Simulation summary

Q: What does r2SCAN meta-GGA give for HfZrTiSiO8 (space group P2)?
A: The a-axis lattice constant is 5.376 Å, the b is 5.417 Å, the c-axis lattice parameter is 5.569 Å, the density is 5.496 g/cc, the average nearest-neighbour interatomic distance is 1.879 Å and the lattice parameter β (conventional cell) is 118.0 degrees.

Task: estimate the DFT (PBEsol) result for HfSnS4 (space group Cmmm) (uniaxial [100] strain of -1.5%).
Answer: a-axis lattice constant 8.330 Å, b 8.567 Å, c-axis lattice parameter 3.751 Å, density 5.279 g/cc, average nearest-neighbour interatomic distance 2.500 Å and shortest center-to-vertex distance in the S coordination polyhedron 2.498 Å

Task: estimate the DFT (PBE) result for CaCdF2I2 (space group R-3m).
Answer: a-axis lattice constant 5.926 Å, c-axis lattice parameter 21.17 Å, density 3.438 g/cc and average nearest-neighbour interatomic distance 2.369 Å

Q: What does PBE+U give for EuTl16Al12 (space group I-43m)?
A: The a-axis lattice constant is 11.44 Å.

Task: estimate the DFT (PBEsol) result for ScInAl2N4 (space group P3m1) (P = 4.5 GPa).
Answer: a-axis lattice constant 3.279 Å, c-axis lattice parameter 10.54 Å, density 4.563 g/cc, average nearest-neighbour interatomic distance 1.949 Å, shortest center-to-vertex distance in the In coordination polyhedron 2.078 Å and longest In–neighbour distance in the first coordination sphere 2.181 Å

Q: What does r2SCAN meta-GGA give for BaIrAgIn2 (space group I4mm) (uniaxial [110] strain of +0.5%)?
A: The a-axis lattice constant is 4.623 Å, the c-axis lattice parameter is 11.90 Å, the density is 8.713 g/cc, the average nearest-neighbour interatomic distance is 2.866 Å, the shortest center-to-vertex distance in the Ba coordination polyhedron is 3.497 Å and the longest Ba–neighbour distance in the first coordination sphere is 3.860 Å.

Experiment gives unstrained Hf0.5Ti0.5O2 (Pbcn) a density of 7.21 g/cm³.
Q: What does DFT (PBE) give for ordered Hf0.5Ti0.5O2 (space group P2/c) (ε_biax = -0.8% in the (001) plane)?
A: The a-axis lattice constant is 4.747 Å, the b is 5.576 Å, the c-axis lattice parameter is 5.114 Å, the density is 7.133 g/cc, the average nearest-neighbour interatomic distance is 1.938 Å and the shortest center-to-vertex distance in the Hf coordination polyhedron is 2.036 Å.

Q: What does DFT (PBEsol) give for K2AuAs (space group Cmcm) (ε_biax = -1% in the (001) plane)?
A: The a-axis lattice constant is 9.815 Å, the b is 7.471 Å, the c-axis lattice parameter is 6.216 Å, the density is 5.102 g/cc, the average nearest-neighbour interatomic distance is 2.900 Å and the shortest center-to-vertex distance in the Au coordination polyhedron is 2.490 Å.

Task: estimate the DFT (PBE) result for HfZrTaN3 (space group P3m1) (P = 20 GPa).
Answer: a-axis lattice constant 3.134 Å, c-axis lattice parameter 15.28 Å, density 12.59 g/cc, average nearest-neighbour interatomic distance 2.197 Å, shortest center-to-vertex distance in the Hf coordination polyhedron 2.197 Å and longest Hf–neighbour distance in the first coordination sphere 2.227 Å

Q: What does DFT (PBE) give for Si6C5Ge (space group Cm) (ε_biax = +1.2% in the (001) plane)?
A: The a-axis lattice constant is 14.40 Å, the b is 3.210 Å, the c-axis lattice parameter is 6.506 Å, the density is 3.418 g/cc, the average nearest-neighbour interatomic distance is 1.951 Å and the shortest center-to-vertex distance in the Ge coordination polyhedron is 2.245 Å.

Q: What does DFT-LDA give for PtNi6CuAl8 (space group Pmmm)?
A: The a-axis lattice constant is 2.875 Å, the b is 5.673 Å, the c-axis lattice parameter is 11.68 Å, the density is 7.207 g/cc and the average nearest-neighbour interatomic distance is 2.470 Å.

Q: What does DFT (PBE) give for InGaAl2O6 (space group R3) (ε_biax = -0.8% in the (0001) plane)?
A: The a-axis lattice constant is 5.029 Å, the c-axis lattice parameter is 13.56 Å, the density is 5.610 g/cc, the average nearest-neighbour interatomic distance is 1.918 Å, the shortest center-to-vertex distance in the O coordination polyhedron is 1.879 Å and the longest O–neighbour distance in the first coordination sphere is 2.089 Å.

Q: What does DFT (PBE) give for HfTiGe2 (space group Pmma) (+0.75% biaxial strain in the (001) plane)?
A: The a-axis lattice constant is 7.673 Å, the b is 3.863 Å, the c-axis lattice parameter is 4.791 Å, the density is 8.691 g/cc, the average nearest-neighbour interatomic distance is 2.722 Å and the shortest center-to-vertex distance in the Hf coordination polyhedron is 2.722 Å.

Q: What does DFT (PBEsol) give for AlSi2O6 (space group C222)?
A: The a-axis lattice constant is 5.097 Å, the b is 9.193 Å, the c-axis lattice parameter is 5.797 Å, the density is 2.190 g/cc and the average nearest-neighbour interatomic distance is 1.626 Å.

In experiments on Ag3Sb (Pmmn), a = 4.85, b = 5.99, c = 5.24 Å (diffraction, on the paper's own axes). In experiments on Ag3Sb (phase not stated), the density is 9.88 g/cm³.
Task: estimate the DFT (PBEsol) result for Ag3Sb (space group Pmmn).
Answer: a-axis lattice constant 4.813 Å, b 5.902 Å, c-axis lattice parameter 5.246 Å, density 9.926 g/cc, average nearest-neighbour interatomic distance 2.917 Å and minimum distance from Ag to any other atom 2.903 Å

Q: What does DFT (PBE) give for Mg2CdHgTe4 (space group Cm)?
A: The a-axis lattice constant is 15.42 Å, the b is 4.662 Å, the c-axis lattice parameter is 8.021 Å, the density is 5.103 g/cc, the average nearest-neighbour interatomic distance is 2.830 Å and the lattice parameter β (conventional cell) is 100.2 degrees.